Computed values

Q: What does PBEsol give for rhombohedral Sc2Au2Cd3 (#166)?
A: The atomic volume is 20.0 Å^3/atom.

Task: estimate the SCAN result for cubic Zn3PbTe4 (#221) (remark: doubtful: it includes the strain energy of another functional's geometry).
Answer: ΔEf -0.11 eV per atom

Q: What does HSE12s give for CoRhAg14 (Cmmm)?
A: The DOS near EF (about ±0.4 eV) is 0.272 states/eV per atom, the spin polarisation near the Fermi level is -1.79 % and the largest single-site spin moment (m_max) is 2.052 Bohr magnetons.

Task: estimate the PET-OMAD-S (machine-learned potential) result for orthorhombic WAlS4 (#47).
Answer: atomic volume 18.4 Å^3/atom

Q: What does r2SCAN+SOC give for tetragonal CaAg6Ge2 (#123)?
A: The DOS near EF (about ±0.2 eV) is 0.248 states/eV per atom.

Task: estimate the HSE06 result for CdTiN2 (P3m1) (remark: doubtful: it includes the strain energy of another functional's geometry).
Answer: ΔEf -0.62 eV per atom

Q: What does r²SCAN give for hexagonal V2CSb (#194)?
A: The bulk modulus K is 153 GPa.

Task: estimate the PET-OMAD-S (machine-learned potential) result for Si (Pm-3m).
Answer: polycrystalline longitudinal sound velocity 7.171 km/s, shear sound speed (polycrystalline) 3.649 km/s and ΘD (elastic) 485.1 K
Measurements on Si (Fd-3m) find a transverse speed of sound of 5.39 km/s (single crystal) and a Debye temperature of 640 K. Measurements on Si (diamond structure, Fd-3m) find a longitudinal speed of sound of 8433 m/s.

Task: estimate the revTPSS result for trigonal RbCdSbCl6 (#149) (remark: doubtful: it includes the strain energy of another functional's geometry).
Answer: ΔEf -1.23 eV per atom

Q: What does PBEsol+D3(BJ) give for orthorhombic MgCdZnHgSe4 (#25)?
A: The ΔEf is -0.56 eV per atom.

Q: What does CAM-B3LYP give for Hg3ZrSe2Br6 (P21/c)?
A: The computed Eg is 5.78 eV.

Task: estimate the PBEsol result for V2Au (C2/m) (-0.5% biaxial strain in the (100) plane).
Answer: DOS near EF (about ±0.2 eV) 0.985 states/eV per atom, E_strained − E_unstrained 0.580 meV/atom and average in-plane stress (tensile positive) -1.211 GPa

Task: estimate the HSE06 result for TlAlPo2 (I4/mcm) (+4.5% biaxial strain in the (001) plane).
Answer: atomic volume 36.1 Å^3/atom

Q: What does HSE06 give for cubic CuAl5Se8 (#216) (constrained to the CuCr5Se8 lattice)?
A: The computed Eg is 1.86 eV.

Task: estimate the r²SCAN result for Fe6CAs2 (P-31m) (at 10 GPa).
Answer: magnetization M 1.39 Bohr magnetons per atom

Q: What does AM05 give for tetragonal CaNi2AlSi (#119) (constrained to the CaNi2AlGa lattice)?
A: The computed Eg is 0.00 eV.

Task: estimate the MACE-MPA-0 (machine-learned potential) result for orthorhombic Ru2In3Pb (#51).
Answer: Hill shear modulus 37.87 GPa, isotropic Young's modulus in the Voigt–Reuss–Hill (VRH) scheme 99.21 GPa, max. Γ phonon freq. (computed cell) 193.0 cm-1, ΔE vs. Fmmm order -1.417 meV/atom, Hill-averaged Poisson ratio 0.310 and polycrystalline longitudinal sound velocity 3.839 km/s

Q: What does HISS+SOC give for tetragonal TaCu2Al5 (#139) (at p = 6 GPa)?
A: The atomic volume is 13.9 Å^3/atom.

Task: estimate the PBEsol result for rhombohedral Al7P2As3N2 (#160).
Answer: atomic volume 18.4 Å^3/atom

Task: estimate the r²SCAN result for tetragonal Hf5Bi4 (#87) ((001) plane strained biaxially by +0.8%).
Answer: a 11.15 Å, unit-cell parameter c 3.826 Å, ρ_calc 12.06 g/cc, avg. NN distance rNN 3.005 Å, shortest bond length from Hf to its first coordination sphere 2.988 Å and d_max from Hf to its first coordination shell 3.826 Å

Q: What does HSE06 give for ilmenite-type ZnSiO3 (uniaxial strain ∥ [0001]: +3.6%)?
A: The atomic volume is 9.3 Å^3/atom.
When unstrained ZnSiO3 (C2/c) is measured, the volume is 11.05 Å³/atom (diffraction).

Task: estimate the PBEsol result for tetragonal TiSi (#123) (constrained to the TiAl lattice) (remark: doubtful).
Answer: DOS near EF (about ±0.2 eV) 0.625 states/eV per atom

Task: estimate the PBEsol result for tetragonal AuCu2Li (#119) (remark: without LO-TO splitting).
Answer: highest-frequency Γ mode without LO–TO splitting 416 cm-1

Q: What does rev-vdW-DF2 give for monoclinic HfTiPt2S8 (#10)?
A: The ΔEf is -0.96 eV per atom.

Task: estimate the vdW-DF3-opt2 result for triclinic C32H26P2O4 (#2).
Answer: conduction-band effective mass 1.83 m₀

Q: What does HSE06+D3(BJ) give for monoclinic C10H8Br2Fe (#4) (at p = 2 GPa)?
A: The lowest zone-centre optic mode frequency (negative when imaginary) is 39.51 cm-1.

Q: What does G0W0+BSE give for SO2 (Aea2)?
A: The Eb^exc of the direct-exciton ground state is 4.111 eV, the lowest dipole-allowed exciton energy is 3.535 eV and the BSE refractive index at 589 nm is 1.516.
Experiment gives SO2 (Aea2) a refractive index of 1.48 (film, at 670 nm, 85 K, two-angle laser interferometry).

Q: What does rev-vdW-DF2 give for tetragonal CuSn3O4 (#99)?
A: The atomic volume is 16.7 Å^3/atom.

Q: What does PBEsol give for tetragonal RhNi2Cu2Al5 (#99)?
A: The atomic volume is 12.5 Å^3/atom.

Task: estimate the PET-MAD-S 1.6 (machine-learned potential) result for tetragonal SnSi4 (#119) ((001) plane strained biaxially by -1%).
Answer: E_strained − E_unstrained 1.828 meV/atom and average in-plane stress (tensile positive) -1.283 GPa

Q: What does r2SCAN+SOC give for orthorhombic NiPdSe2 (#58)?
A: The DOS near EF (about ±0.2 eV) is 0.521 states/eV per atom.

Q: What does LAK give for rhombohedral Al3B4N7 (#160) (uniaxial strain ∥ [11-20]: +0.5%)?
A: The computed Eg is 4.08 eV.